formula & space group & case & method & remark & result & experiment \\
\hline
zinc blende GaAs & - & - & PBE+rVV10L & - & G$_{VRH}$ 40.46 GPa; Hill-averaged Young's modulus 100.2 GPa; elastic modulus C$_{11}$ 101.6 GPa; elastic modulus C$_{12}$ 44.95 GPa; elastic modulus C$_{44}$ 51.35 GPa & shear modulus = 46.6 GPa, Young's modulus = 119 GPa (single crystal), C11 = 118.77 GPa (zincblende, single crystal, 298 K, adiabatic), C12 = 53.8 GPa (zinc blende, 300 K), C44 = 59.4 GPa (at room temperature, on a single crystal) \\
Ba$_{2}$FeTaO$_{6}$ & P4/mmm & - & CHGNet 0.3.0 (machine-learned potential) & not the ground state & G$_{VRH}$ 65.59 GPa; Hill-averaged Young's modulus 167.7 GPa; elastic modulus C$_{11}$ 257.5 GPa; elastic modulus C$_{12}$ 92.60 GPa; elastic modulus C$_{13}$ 77.57 GPa; elastic modulus C$_{33}$ 160.1 GPa & - \\
CdHg$_{3}$SeTe$_{3}$ & Pmm2 & - & MACE-MPA-0 (machine-learned potential) & - & G$_{VRH}$ 13.75 GPa; Hill-averaged Young's modulus 36.56 GPa; Voigt-Reuss-Hill Poisson ratio ν$_{VRH}$ 0.330; isotropic aggregate V$_{P}$ 2.799 km/s; transverse elastic wave velocity in the polycrystal 1.411 km/s; Debye temperature from elastic constants 143.5 K & - \\
Li2InHg & Fm-3m & at 2 GPa & PET-OMat-S (machine-learned potential) & - & G$_{VRH}$ 23.47 GPa; Hill-averaged Young's modulus 59.50 GPa; elastic modulus C$_{11}$ 58.15 GPa; elastic modulus C$_{12}$ 34.88 GPa; elastic modulus C$_{44}$ 37.43 GPa; Voigt-Reuss-Hill Poisson ratio ν$_{VRH}$ 0.267 & - \\
PtPdCd2 & C2/m & - & PET-OMAD-S (machine-learned potential) & - & G$_{VRH}$ 45.64 GPa; Hill-averaged Young's modulus 123.3 GPa; Voigt-Reuss-Hill Poisson ratio ν$_{VRH}$ 0.351; isotropic aggregate V$_{P}$ 3.914 km/s; transverse elastic wave velocity in the polycrystal 1.874 km/s; Debye temperature from elastic constants 244.9 K & - \\
Mg2CdZnO4 & Imm2 & - & MACE-MPA-0 (machine-learned potential) & - & G$_{VRH}$ 68.05 GPa; Hill-averaged Young's modulus 176.3 GPa; ω$_{max}$(Γ) of the simulation cell 538.6 1/cm; energy difference ΔE with respect to the P4mm arrangement having 29% dissimilar-atom pairs 0.490 meV/atom & - \\
InGaAlN3 & Cm & - & PET-OMAD-S+D3(BJ) (machine-learned potential) & - & G$_{VRH}$ 81.04 GPa; Hill-averaged Young's modulus 210.5 GPa; Voigt-Reuss-Hill Poisson ratio ν$_{VRH}$ 0.298; empirically estimated Vickers hardness 12.24 GPa; isotropic aggregate V$_{P}$ 6.963 km/s; transverse elastic wave velocity in the polycrystal 3.732 km/s & - \\
In$_{4}$Sb$_{3}$Bi & P-4m2 & - & DFT-PBE & doubtful & G$_{VRH}$ 12.97 GPa; Hill-averaged Young's modulus 34.62 GPa; elastic modulus C$_{11}$ 57.73 GPa; elastic modulus C$_{12}$ 18.19 GPa; elastic modulus C$_{13}$ 28.80 GPa; elastic modulus C$_{33}$ 46.53 GPa & - \\
IrAgCu & P3m1 & - & PET-OMat-S (machine-learned potential) & - & G$_{VRH}$ 64.97 GPa; Hill-averaged Young's modulus 173.4 GPa; elastic modulus C$_{11}$ 321.5 GPa; elastic modulus C$_{12}$ 137.4 GPa; elastic modulus C$_{13}$ 101.3 GPa; elastic modulus C$_{33}$ 262.7 GPa & - \\
NiFe$_{2}$ & I4/mmm & - & PET-OMat-S (machine-learned potential) & - & G$_{VRH}$ 48.32 GPa; Hill-averaged Young's modulus 131.9 GPa; Voigt-Reuss-Hill Poisson ratio ν$_{VRH}$ 0.364; isotropic aggregate V$_{P}$ 5.228 km/s; transverse elastic wave velocity in the polycrystal 2.414 km/s; Debye temperature from elastic constants 360.0 K & NiFe2 (alloy, Fm-3m): Debye temperature = 372.7 K (from elastic constants, from ultrasonic elastic constants at 298 K) \\
In$_{2}$Ga$_{3}$P$_{5}$ & R3m & - & PET-OMAD-S (machine-learned potential) & - & G$_{VRH}$ 36.58 GPa; Hill-averaged Young's modulus 93.72 GPa; elastic modulus C$_{11}$ 125.3 GPa; elastic modulus C$_{12}$ 46.21 GPa; elastic modulus C$_{13}$ 39.00 GPa; elastic modulus C$_{33}$ 143.0 GPa & - \\
WMoAl$_{10}$ & P312 & - & PET-OMAD-S (machine-learned potential) & - & G$_{VRH}$ 96.39 GPa; Hill-averaged Young's modulus 233.0 GPa; elastic modulus C$_{11}$ 245.6 GPa; elastic modulus C$_{12}$ 64.47 GPa; elastic modulus C$_{13}$ 75.54 GPa; elastic modulus C$_{33}$ 281.7 GPa & - \\
Ga$_{2}$AlN$_{3}$ & P6$_{3}$mc & - & DFT-PBEsol & - & G$_{VRH}$ 110.4 GPa; Hill-averaged Young's modulus 278.2 GPa; elastic modulus C$_{11}$ 355.4 GPa; elastic modulus C$_{12}$ 131.0 GPa; elastic modulus C$_{13}$ 96.34 GPa & - \\
HgCdSTe & R3m & - & PET-OMat-S (machine-learned potential) & - & G$_{VRH}$ 9.38 GPa; Hill-averaged Young's modulus 25.98 GPa; elastic modulus C$_{11}$ 56.82 GPa; elastic modulus C$_{12}$ 27.73 GPa; elastic modulus C$_{13}$ 25.52 GPa; elastic modulus C$_{33}$ 69.75 GPa & - \\
HfSiC$_{2}$ & P6$_{3}$mc & - & PET-OMat-S (machine-learned potential) & - & G$_{VRH}$ 56.61 GPa; Hill-averaged Young's modulus 151.9 GPa; elastic modulus C$_{11}$ 265.2 GPa; elastic modulus C$_{12}$ 104.6 GPa; elastic modulus C$_{13}$ 90.17 GPa; elastic modulus C$_{33}$ 344.8 GPa & - \\
Zn$_{2}$SSe & P3m1 & - & DFT-PBE & - & G$_{VRH}$ 29.29 GPa; Hill-averaged Young's modulus 76.01 GPa; elastic modulus C$_{11}$ 104.2 GPa; elastic modulus C$_{12}$ 46.39 GPa; elastic modulus C$_{13}$ 34.82 GPa & - \\
α-GaN & - & - & DFT-PBE & - & G$_{VRH}$ 104.5 GPa; Hill-averaged Young's modulus 260.2 GPa; elastic modulus C$_{11}$ 323.3 GPa; elastic modulus C$_{12}$ 111.4 GPa; elastic modulus C$_{13}$ 77.97 GPa & shear modulus = 123 GPa (isotropic average of measured elastic constants), Young's modulus = 308 GPa (single crystal), C11 = 373 GPa (wurtzite, 300 K), C12 = 145 GPa (single crystal, 300 K), C13 = 106 GPa (wurtzite) \\
TaMo$_{3}$C$_{4}$ & Pm-3m & - & DFT-PBE & - & G$_{VRH}$ 178.8 GPa; Hill-averaged Young's modulus 454.2 GPa; elastic modulus C$_{12}$ 158.2 GPa; elastic modulus C$_{44}$ 139.4 GPa & - \\
LiScSTe & Pmm2 & - & PET-OMat-S (machine-learned potential) & - & G$_{VRH}$ 30.38 GPa; Hill-averaged Young's modulus 75.87 GPa; Voigt-Reuss-Hill Poisson ratio ν$_{VRH}$ 0.249; isotropic aggregate V$_{P}$ 4.847 km/s; transverse elastic wave velocity in the polycrystal 2.803 km/s; Debye temperature from elastic constants 327.1 K & - \\
LuAl$_{2}$GaO$_{6}$ & R3 & - & DFT-PBEsol & - & G$_{VRH}$ 92.65 GPa; Hill-averaged Young's modulus 240.4 GPa; elastic modulus C$_{11}$ 362.6 GPa; elastic modulus C$_{12}$ 174.9 GPa; elastic modulus C$_{13}$ 109.5 GPa; elastic modulus C$_{33}$ 293.4 GPa & - \\
InCuTa$_{2}$O$_{6}$ & R32 & - & MACE-MPA-0 (machine-learned potential) & - & G$_{VRH}$ 46.23 GPa; Hill-averaged Young's modulus 121.8 GPa; elastic modulus C$_{11}$ 165.4 GPa; elastic modulus C$_{12}$ 36.77 GPa; elastic modulus C$_{13}$ 108.8 GPa; elastic modulus C$_{33}$ 262.8 GPa & - \\
alpha-Sn & - & - & MACE-MPA-0 (machine-learned potential) & - & G$_{VRH}$ 10.71 GPa; Hill-averaged Young's modulus 29.25 GPa; elastic modulus C$_{11}$ 48.07 GPa; elastic modulus C$_{12}$ 30.21 GPa; elastic modulus C$_{44}$ 12.10 GPa; Voigt-Reuss-Hill Poisson ratio ν$_{VRH}$ 0.365 & C11 = 69 GPa (inelastic neutron scattering), C12 = 29 GPa (diamond), C44 = 36.2 GPa (inelastic neutron scattering); Sn (I41/amd): Young's modulus = 45 GPa (approximate), Poisson's ratio = 0.34 (polycrystal, rolled); Sn (β (tetragonal), I41/amd): shear modulus = 20.6 GPa \\
TlCl & Fm-3m & - & PET-OMAD-S (machine-learned potential) & - & G$_{VRH}$ 6.10 GPa; Hill-averaged Young's modulus 16.79 GPa; elastic modulus C$_{11}$ 49.85 GPa; elastic modulus C$_{12}$ 9.04 GPa; elastic modulus C$_{44}$ 1.86 GPa; Voigt-Reuss-Hill Poisson ratio ν$_{VRH}$ 0.377 & TlCl (CsCl type, Pm-3m): Poisson's ratio = 0.33 (300 K, Hill average from single-crystal constants, ultrasonic pulse); TlCl (Pm-3m): shear modulus = 9.2 GPa, Young's modulus = 24 GPa \\
Sn$_{3}$Ge$_{3}$N$_{8}$ & R-3m & - & MACE-MPA-0 (machine-learned potential) & - & G$_{VRH}$ 102.0 GPa; Hill-averaged Young's modulus 257.3 GPa; elastic modulus C$_{11}$ 320.7 GPa; elastic modulus C$_{12}$ 106.8 GPa; elastic modulus C$_{13}$ 104.7 GPa; elastic modulus C$_{33}$ 349.8 GPa & - \\
Cs$_{4}$SnS$_{4}$ & P-43m & - & PET-OMat-S (machine-learned potential) & - & G$_{VRH}$ 4.13 GPa; Hill-averaged Young's modulus 11.00 GPa; elastic modulus C$_{11}$ 17.95 GPa; elastic modulus C$_{12}$ 7.32 GPa; elastic modulus C$_{44}$ 3.49 GPa; Voigt-Reuss-Hill Poisson ratio ν$_{VRH}$ 0.331 & - \\
Pb$_{2}$Zr$_{7}$O$_{16}$ & R-3 & - & MACE-MPA-0 (machine-learned potential) & - & G$_{VRH}$ 70.81 GPa; Hill-averaged Young's modulus 187.9 GPa; elastic modulus C$_{11}$ 269.9 GPa; elastic modulus C$_{12}$ 142.8 GPa; elastic modulus C$_{13}$ 129.8 GPa; elastic modulus C$_{33}$ 285.4 GPa & - \\
WNb & Cmmm & in the WMo lattice & MACE-MPA-0 (machine-learned potential) & - & G$_{VRH}$ 114.7 GPa; Hill-averaged Young's modulus 317.6 GPa; Voigt-Reuss-Hill Poisson ratio ν$_{VRH}$ 0.385; isotropic aggregate V$_{P}$ 6.494 km/s; transverse elastic wave velocity in the polycrystal 2.813 km/s; Debye temperature from elastic constants 376.6 K & - \\
Pb3HfTi2O9 & Cmm2 & - & SevenNet-0 (machine-learned potential) & - & G$_{VRH}$ 38.97 GPa; Hill-averaged Young's modulus 99.33 GPa; Voigt-Reuss-Hill Poisson ratio ν$_{VRH}$ 0.274; isotropic aggregate V$_{P}$ 3.875 km/s; transverse elastic wave velocity in the polycrystal 2.161 km/s; Debye temperature from elastic constants 298.7 K & - \\
ZnMgBr2I2 & Pmm2 & - & MACE-MPA-0+D3(BJ) (machine-learned potential) & - & G$_{VRH}$ 8.22 GPa; Hill-averaged Young's modulus 20.79 GPa; Voigt-Reuss-Hill Poisson ratio ν$_{VRH}$ 0.264 & - \\
Co & Fm-3m & - & EAM (force field) & - & G$_{VRH}$ 59.92 GPa; Hill-averaged Young's modulus 161.4 GPa; elastic modulus C$_{11}$ 213.5 GPa; elastic modulus C$_{12}$ 157.4 GPa; elastic modulus C$_{44}$ 99.09 GPa & Young's modulus = 199.7 GPa (β (fcc), 298 K), C11 = 225 GPa (298 K), C12 = 160 GPa (298 K), C44 = 92 GPa (298 K); Co (hcp, P63/mmc): shear modulus = 76.4 GPa \\
B20 CoSi & P213 & - & GFN1-xTB (tight binding) & - & G$_{VRH}$ 73.78 GPa; Hill-averaged Young's modulus 196.6 GPa; elastic modulus C$_{11}$ 318.6 GPa; elastic modulus C$_{12}$ 133.3 GPa; elastic modulus C$_{44}$ 63.34 GPa & C11 = 345.3 GPa (single crystal, 300 K), C12 = 131.3 GPa (single crystal, 300 K), C44 = 115.9 GPa (single crystal, 300 K) \\
TaVAsP & Imm2 & - & PET-OMat-S (machine-learned potential) & - & G$_{VRH}$ 92.39 GPa; Hill-averaged Young's modulus 233.0 GPa; Voigt-Reuss-Hill Poisson ratio ν$_{VRH}$ 0.261; isotropic aggregate V$_{P}$ 5.648 km/s; transverse elastic wave velocity in the polycrystal 3.213 km/s; Debye temperature from elastic constants 424.9 K & - \\